First-principles data

Calculations on Ni₃Ge₂Sb [Cmcm] with DFT-r2SCAN yield a crystal density of 8.25 g/cc, an E_coh of 4.26 eV atom⁻¹ and an electronic DOS g(E_F) of 0.482 per eV per atom. With G₀W₀@r2SCAN (with r2SCAN's spin-orbit coupling added), we obtain for CaPbCdF₆ [P-3m1] a theoretical G0W0+SOC direct band gap of 6.94 eV and a theoretical energy of the minimum direct gap above E_g in G₀W₀ with SO coupling of 1.05 eV. With DFT-r2SCAN, we obtain for Ba₂HgO₃ [R-3m] a ΔH_f of -2.10 eV atom⁻¹. Calculations on the (211) facet of A15 Nb₃In with DFT-r2SCAN yield a work function of 4.01 eV. With DFT-HSE06, we obtain for aragonite-type LaBO₃ a theoretical smallest direct gap of 6.70 eV, a theoretical E_g (with SOC) of 6.67 eV, a crystal density of 5.31 g/cc and a signed distance to the hull of all other phases (positive above) of -62 meV/atom. When LaBO3 (high-temperature monoclinic, P21/m) is measured, the density is 5.06 g/cm³ (directly measured density). Calculations on Mn₈AlSi₁₅O₄₀ [P1] with r2SCAN+U yield an average volume per atom of 9.7 A^3/atom. Calculations on rock salt RbBr [Fm-3m] with r2SCAN+rVV10 yield a crystal density of 3.42 g/cc, a signed distance to the hull of all other phases (positive above) of -312 meV/atom and an E_coh of 3.14 eV atom⁻¹. Experiment gives RbBr (Fm-3m) a density of 3.351 g/cm³ (NaCl structure, 295 K) and a cohesive energy of 3.05 eV per atom. With r2SCAN+rVV10, we obtain for zinc blende BeTe a magnetic moment of 0.00 μ_B/atom. Calculations on Mo₁₅Se₁₉ [P6₃/m] with DFT-r2SCAN yield a magnetic moment of 0.00 μ_B/atom. With DFT-r2SCAN, we obtain for AuInSn [F-43m] a shear modulus μ of 18 GPa and an elastic modulus (E) of 49 GPa. Calculations on AlCrV₂O₆ [Ibca] with DFT-HSE06 yield a ΔH_f of -2.75 eV atom⁻¹. Calculations on MgO2 [Pa-3] with DFT-r2SCAN yield a crystal density of 3.31 g/cc and an E_coh of 4.33 eV atom⁻¹. Experiment gives it a density of 3.3 g/cm³ and a cohesive energy of 303.6 kcal/mol (single crystal, atomization enthalpy at 298.15 K). Calculations on GaF₃ [P6₃/mmc] with r2SCAN+D4 yield a magnetic moment of 0.00 μ_B/atom. With DFT-r2SCAN, we obtain for Li4MgZr3N6 [Cm] an average volume per atom of 10.9 A^3/atom. With r2SCAN+rVV10, we obtain for the (110) facet of chalcopyrite ZnSnP₂ [I-42d] a surface energy γ of 0.96 J/m². With DFT-r2SCAN, we obtain for LuInZr₂N₂ [P6₃/mmc] a shear modulus μ of 104 GPa and an elastic modulus (E) of 255 GPa. With r2SCAN+rVV10, we obtain for HgIn₄Te₇ [C2] an average volume per atom of 35.5 A^3/atom. Calculations on Pb₂Si₂₃O₄₇(O₂) [P1] with DFT-r2SCAN yield an average volume per atom of 15.1 A^3/atom. Calculations on B2 ScIr [Pm-3m] with DFT-r2SCAN yield an average volume per atom of 16.6 A^3/atom. Measurements on it find a volume of 16.48 Å³/atom (diffraction). Calculations on the (001) facet of RbLiSe [P4/nmm] with r2SCAN+rVV10 yield a surface energy γ of 0.22 J/m². Calculations on Sm₃IrIn₅ [P-62m] with DFT-r2SCAN yield a compression modulus of 69 GPa. Calculations on Be₂SnSiAs₄ [I-4] with r2SCAN+rVV10 yield a compression modulus of 77 GPa. With DFT-r2SCAN, we obtain for VNi₂Bi [I4/mmm] a crystal density of 8.89 g/cc, an E_coh of 4.11 eV atom⁻¹ and an electronic DOS g(E_F) of 0.668 per eV per atom. With DFT-HSE06, we obtain for MgZn₂N₂ [P-3m1] a ΔH_f of -0.20 eV atom⁻¹. Calculations on Sr₃GaTe₄ [R-3m] with DFT-HSE06 yield a theoretical smallest direct gap of 2.22 eV and a theoretical E_g (with SOC) of 1.70 eV. Calculations on Pb₂₆CrSe₂₇ [I4/mmm] with DFT-r2SCAN (remark: the magnetic order is undecided) yield a magnetic moment of 0.07 μ_B/atom. Calculations on LiCoPt₂ [P4/mmm] with DFT-r2SCAN yield an average volume per atom of 13.5 A^3/atom. Calculations on Cs₁₂SiTe₃F₁₀ [Im-3m] with DFT-HSE06 yield a theoretical smallest direct gap of 3.24 eV, a theoretical E_g (with SOC) of 3.02 eV, a crystal density of 4.42 g/cc and a signed distance to the hull of all other phases (positive above) of 7 meV/atom. With DFT-r2SCAN, we obtain for Sc2TiAl6 [I41/amd] a shear modulus μ of 87 GPa and an elastic modulus (E) of 203 GPa. With DFT-r2SCAN, we obtain for ScNi14Si [P4/mmm] a largest local moment of 0.90 μ_B, a magnetic polarization J of 0.50 T, an absolute spin polarisation at the Fermi level of 70 % and an energy gain of the FM state over the most stable alternative spin configuration of 5 meV per magnetic atom. Calculations on K₆H₄O [R-3c] with r2SCAN+rVV10 yield a compression modulus of 13 GPa. With DFT-r2SCAN, we obtain for Mg4Re25 [I-43m] a ΔH_f of -0.02 eV atom⁻¹.